Calculated properties

Formula & Symmetry & System & lab value & Functional & Result \\
\hline
cubic EuTiO$_3$ & - & under biaxial strain of +2.4% in the (110) plane, other dimensions fixed & unstrained EuTiO3 (perovskite, slightly tetragonal at low temperature, I4/mcm): saturation moment per atom = 1.346 μB (powder, SQUID magnetometry) & GGA-PBEsol & net magnetic moment 1.37 μB/atom \\
monoclinic Fe$_5$CrO$_8$ & P2/m, no. 10 & - & - & r²SCAN & net magnetic moment 0.71 μB/atom \\
cubic WO$_3$ & Pm-3m, no. 221 & - & WO3 (P21/c): band gap = 2.6 eV (n-type) & GGA-PBE & theoretical band gap 0.59 eV \\
W3Mo3Co7 & R3m & - & - & LDA & density 13.29 g/cm³; mean distance to the nearest neighbour 2.428 Å; lattice constant a 4.656 Å; lattice constant c 25.00 Å; mean distance from the W site to its first shell of neighbours 2.746 Å \\
TiTaAl4 & F222 & - & - & GGA-PBE & density of states within about 0.2 eV of the Fermi level 1.048 states/eV per atom; spin polarisation near the Fermi level 7.56 %; largest spin moment on one atom 0.266 μB \\
Ruddlesden–Popper KLaTiO$_4$ & - & - & - & r²SCAN & formation energy -3.31 eV/atom \\
tetragonal NaO$_4$I & I4$_1$/a, no. 88 & +2.4% uniaxial deformation along [110] & - & CHGNet 0.3.0 (machine-learned potential) & lowest optical phonon at the zone centre (negative if imaginary) 82.71 cm⁻¹ \\
rhombohedral YbGeAsCl & R3m, no. 160 & - & - & rev-vdW-DF2 & volume 25.2 Å³/atom \\